First-principles data

Compound; Symmetry; Case; Theory; Remark; Result; measured
Sr4Ca2SnGeS8; C2/m; -; N12-SX; -; theoretical Eg^dir 2.687 eV; -
niobium nickel silicide NbNi6Si; P4/mmm; -; PET-OMat-S (machine-learned potential); -; incompressibility 214 GPa; -
CrZn12 intermetallic; Im-3; -; r2SCAN+rVV10; not the ground state; "average DOS within approximately ±0.4 eV of the Fermi level 0.339 states/eV per atom; spin polarisation near the Fermi level 2.79 %; maximum site-projected spin moment 3.347 μB"; -
Ba2OHI; P1; -; PBEsol; doubtful: it relaxed to a cell whose proportions differ from the given one's by over 8%; volume per atom 28.6 Å³/atom; -
tin germanide SnGe; P6_3/mmc; -; PBEsol; doubtful: it relaxed to a cell whose proportions differ from the given one's by over 8%; volume per atom 23.4 Å³/atom; -
ZrHf4Co intermetallic; P4/mmm; +2.4% uniaxial strain along [001]; r2SCAN; -; volume per atom 20.2 Å³/atom; -
α-UH2O4; -; +3% biaxial strain in the (100) plane; r2SCAN; -; electron band mass 4.62 m_0; -
copper aluminum telluride Cu3AlTe4; I-42m; -; BEEF-vdW; -; theoretical energy band gap 0.00 eV; -
lead strontium titanium oxide PbSrTi2O6; P4/mmm; at 6 GPa; r2SCAN; -; volume per atom 11.8 Å³/atom; -
mercury tin arsenide HgSnAs2; Pmn2_1; -; HSE06; doubtful: it includes the strain energy of another functional's geometry; relative energy vs. I-42d ordering 45.35 meV/atom; -
LiH; Fm-3m; -; LDA; -; volume per atom 7.5 Å³/atom; volume 8.45 Å³/atom (diffraction)
C18H10Cl2N2; P2_1/c; -; PBEsol+D3(BJ); doubtful; electron band mass 4.04 m_0; -
LiCaBN2; I-4m2; -; LDA; without LO-TO splitting; highest optical phonon frequency at Γ 1708 cm-1; -
LaFCl2; P6_3/mmc; -1.6% biaxial strain in the (0001) plane; HSE06+D3; -; out-of-plane strain normal to (0001) 1.091 %; -
Sc4GeSe3; Cmmm; -; PET-OMat-S (machine-learned potential); -; volume per atom 20.8 Å³/atom; -
sodium iron bismuth oxide NaFeBi2O6; R3; -; PBEsol; -; magnetic moment 0.49 μ_B/atom; -
WPt2Al4 intermetallic; R-3m; -; r2SCAN; -; E_f -0.65 eV per atom; -
Cu6S5Se; C222; -; PBEsol; -; E_f -0.21 eV per atom; -
HfZrAg intermetallic; I4mm; -; r2SCAN; -; "elastic stiffness coefficient c13 96.71 GPa; elastic stiffness coefficient c33 148.3 GPa; elastic stiffness coefficient c44 69.68 GPa; Poisson's ratio from the Hill-averaged bulk and shear moduli 0.311; polycrystalline longitudinal sound velocity 4.243 km/s; polycrystalline shear wave velocity 2.223 km/s"; -
Sc3TiPd4 intermetallic; I4/mmm; +2% biaxial strain in the (001) plane; PBEsol; -; theoretical energy band gap 0.00 eV; -
titanium manganese selenide TiMnSe4; P2/m; -; MVS; -; "average DOS within approximately ±0.2 eV of the Fermi level 0.321 states/eV per atom; spin polarisation near the Fermi level 74.53 %; maximum site-projected spin moment 3.414 μB"; -
Mg2Hg2S3Se; R3m; -; PET-OMAD-S (machine-learned potential); -; "arithmetic mean of the Voigt and Reuss shear moduli 13.91 GPa; modulus of elasticity (Hill average) 38.42 GPa; elastic stiffness coefficient c11 78.88 GPa; elastic stiffness coefficient c12 45.68 GPa; elastic stiffness coefficient c13 38.85 GPa; elastic stiffness coefficient c33 80.42 GPa"; -
Sc4PtPd2Zn intermetallic; R-3m; -; HSE06; without LO-TO splitting; highest optical phonon frequency at Γ 247 cm-1; -
BaSbS2F; P2_1/c; -; r2SCAN+D3(BJ); -; volume per atom 25.4 Å³/atom; -